Computed values

Al₄GeO₈(001) [C2/m], 22.8 Å film by r²SCAN => conduction band minimum below the vacuum level 4.05 eV
Si₂P₂S(010) [Cmc2₁], 9.4 Å film by GGA-PBE => conduction band minimum below the vacuum level 4.24 eV
zinc-blende InP(110), 12.6 Å film by revTPSS => conduction band minimum below the vacuum level 4.06 eV [experiment: electron affinity = 4.4 eV ((110) face, derived from the photoelectric threshold)]
WSSe [Cm], sheet, 2 layers by GGA-PBE (remark: doubtful) => conduction band minimum below the vacuum level 3.78 eV